Cl2CsCu (space group Pa-3) by HSE -> calculated direct gap Eg^dir 4.94 eV
ClS2Tl5 (space group I4/mcm) by HSE -> calculated electronic band gap 0.54 eV
F4ORbSb (space group P-1) by r²SCAN -> ΔEf -2.59 eV atom⁻¹
Ni7Y2 (space group R-3m) by r²SCAN -> ΔEf -0.34 eV atom⁻¹
F7GeLiMn (space group Pnn2) by r2SCAN+rVV10 -> ΔEf -2.88 eV atom⁻¹
hexagonal GeSb4Te7 (space group P-3m1) by HSE -> calculated electronic band gap 0.27 eV; vs experimental value: GeSb4Te7 (amorphous): optical gap = 0.5 eV (film, optical transmission)
AgAlP2Se6 (space group C2) by r2SCAN+D4 -> atomic volume 23.7 A^3/atom
AlPS4 (space group I-4) by r2SCAN+rVV10 -> atomic volume 22.1 A^3/atom; vs experimental value: AlPS4 (P222): volume = 23.99 Å³/atom (diffraction)
CuNiO6Te2 (space group P21/m) by HSE -> largest atomic magnetic moment 1.70 Bohr magnetons, Js 0.00 T, FM stabilisation energy against the most favourable competing order -9 meV per magnetic atom
Cl6KMo (space group P21/m) by r2SCAN+U+rVV10 -> total magnetic moment per atom 0.00 μB per atom
F7SnY (space group P21) by HSE -> calculated direct gap Eg^dir 7.51 eV
CsGa2Cl7 (space group C2) by GGA-PBE -> calculated electronic band gap 4.36 eV
GdHgRbS3 (space group Cmcm) by r²SCAN -> density 5.37 g/cm3, energy above the lowest-energy combination of other phases 22 meV/atom, atomization energy per atom 3.82 eV atom⁻¹
As2AuNi3Se2 (space group P-3m1) by r²SCAN -> density 8.76 g/cm3, energy above the lowest-energy combination of other phases 134 meV/atom, atomization energy per atom 3.67 eV atom⁻¹, N(EF) 0.47 per eV per atom
MgO (space group Fm-3m) by r2SCAN+U -> total magnetic moment per atom 0.00 μB per atom
AlAuHf (space group P63mc) by HSE -> calculated electronic band gap 0.00 eV
Ni2PtRhSi2 (space group P-62m) by r²SCAN -> atomic volume 12.3 A^3/atom
ClCu (space group Pnnm) by r2SCAN+rVV10 -> total magnetic moment per atom 0.00 μB per atom
La3MoSb5 (space group P63/mcm), NM calculation by r2SCAN+rVV10 -> ΔEf -0.92 eV atom⁻¹
U4Al2C3 (space group P4/mmm) by GGA-PBE -> ΔEf -0.06 eV atom⁻¹
Cs3Fe3O12Se2 (space group C2) by GGA-PBE -> ΔEf -1.26 eV atom⁻¹
BaCu2Se4Zr (space group C2/m) by r2SCAN+rVV10 -> atomic volume 23.4 A^3/atom
CrGe2O6 (space group P42/mnm) by GGA-PBE -> calculated electronic band gap 0.00 eV
Lu2O4Zn (space group Fd-3m) by HSE -> calculated electronic band gap 4.15 eV
Eu2N2O2W (space group I4/mmm) by r2SCAN+rVV10 (remark: the magnetic order is undecided) -> total magnetic moment per atom 1.96 μB per atom
Ag3IS (space group R3) by rev-vdW-DF2 -> ΔEf -0.08 eV atom⁻¹
MnO4Sb (space group I41md) by r2SCAN+U -> density 6.08 g/cm3, energy above the lowest-energy combination of other phases 12 meV/atom, N(EF) 0.02 per eV per atom
Ba2Cl2CuO2 (space group P21/m) by r2SCAN+rVV10 -> total magnetic moment per atom 0.00 μB per atom
BaLa2S4 (space group I-42d) by r²SCAN -> density 5.01 g/cm3, energy above the lowest-energy combination of other phases 21 meV/atom, atomization energy per atom 5.59 eV atom⁻¹; vs experimental value: BaLa2S4 (Th3P4 type, I-43d): density = 5.09 g/cm³ (X-ray density)
PdV5 (space group P6322) by GGA-PBE -> ΔEf 0.12 eV atom⁻¹
Na2HoSi2 (space group I4/mmm) by r²SCAN -> ΔEf -0.21 eV atom⁻¹
Li2O4SrTi (space group I-42m) by r2SCANh -> calculated electronic band gap 6.24 eV